DFT results

Within DFT-LDA, CdI2-type hafnium(IV) selenide (remark: without LO-TO splitting) is found to have a maximum zone-center phonon frequency (no LO-TO splitting) of 220 cm⁻¹.
Within MACE-MPA-0 (machine-learned potential), rock-salt NaCl (space group Fm3̄m, no. 225) (constrained to the AgCl lattice) (remark: without LO-TO splitting) is found to have a maximum zone-center phonon frequency (no LO-TO splitting) of 165 cm⁻¹. As measured, NaCl (Fm-3m) has a highest zone-centre phonon of 164 cm⁻¹ (film, far-infrared transmission).
BiInCuAu (space group P3m1, no. 156) was studied in DFT (PBEsol) (remark: without LO-TO splitting), where its maximum zone-center phonon frequency (no LO-TO splitting) equals 198 cm⁻¹.
Within MACE-MPA-0 (machine-learned potential), SnZrSe₄ (space group I4̄, no. 82) (remark: doubtful: it relaxed to a cell whose proportions differ from the given one's by over 8%; without LO-TO splitting) is found to have a maximum zone-center phonon frequency (no LO-TO splitting) of 212 cm⁻¹.
Within PET-OMat-S (machine-learned potential), SnAl₁₃Co₂ (space group Amm2, no. 38) (remark: without LO-TO splitting) is found to have a maximum zone-center phonon frequency (no LO-TO splitting) of 364 cm⁻¹.
Within DFT (PBE), trigonal elemental selenium (remark: without LO-TO splitting) is found to have a maximum zone-center phonon frequency (no LO-TO splitting) of 230 cm⁻¹. As measured, it has a highest zone-centre phonon of 233 cm⁻¹ (trigonal, vibrational spectroscopy).
AuCl (space group P63mc) was studied in DFT (PBE) (remark: doubtful: it relaxed to a cell whose proportions differ from the given one's by over 8%; without LO-TO splitting), where its maximum zone-center phonon frequency (no LO-TO splitting) equals 288 cm⁻¹.
VZr₂N₃ (space group Immm, no. 71) was studied in SevenNet-l3i5 (machine-learned potential) (remark: without LO-TO splitting), where its maximum zone-center phonon frequency (no LO-TO splitting) equals 523 cm⁻¹.
Fe₃Sb (space group Pm3̄m, no. 221) was studied in DFT (PBEsol) (remark: without LO-TO splitting), where its maximum zone-center phonon frequency (no LO-TO splitting) equals 255 cm⁻¹.
Within DFT (PBE), Eu3STe2 (space group P-3m1) (remark: without LO-TO splitting) is found to have a maximum zone-center phonon frequency (no LO-TO splitting) of 189 cm⁻¹.
Within MACE-MPA-0+D3(BJ) (machine-learned potential), tetragonal rutile tin(IV) oxide (+1.5% shear deformation between [100] and [001]) (remark: without LO-TO splitting) is found to have a maximum zone-center phonon frequency (no LO-TO splitting) of 727 cm⁻¹. In experiments on unstrained SnO2 (rutile, P42/mnm), the highest zone-centre phonon is 776 cm⁻¹ (B2g Raman).
TaHfSiGe (space group Pmmm, no. 47) was studied in PET-OMAD-S (machine-learned potential) (remark: without LO-TO splitting), where its maximum zone-center phonon frequency (no LO-TO splitting) equals 346 cm⁻¹.
PtRhCo₂ (space group P3m1, no. 156) was studied in MACE-MPA-0 (machine-learned potential) (remark: without LO-TO splitting), where its maximum zone-center phonon frequency (no LO-TO splitting) equals 251 cm⁻¹.
Within DFT-LDA, 2H-molybdenum(IV) telluride (+2% biaxial (0001) strain at constant perpendicular cell length) (remark: without LO-TO splitting) is found to have a maximum zone-center phonon frequency (no LO-TO splitting) of 288 cm⁻¹. Experimentally, unstrained MoTe2 (P63/mmc) has a highest zone-centre phonon of 290 cm⁻¹ (micro-Raman).
sodium lutetium sulfide (space group R3̄m, no. 166) (ε_[11̄00] = +1.5%, uniaxial) was studied in DFT (PBEsol) (remark: without LO-TO splitting), where its maximum zone-center phonon frequency (no LO-TO splitting) equals 280 cm⁻¹.
IrCaBaO₄ (space group I4mm, no. 107) was studied in MACE-MPA-0 (machine-learned potential) (remark: without LO-TO splitting), where its maximum zone-center phonon frequency (no LO-TO splitting) equals 610 cm⁻¹.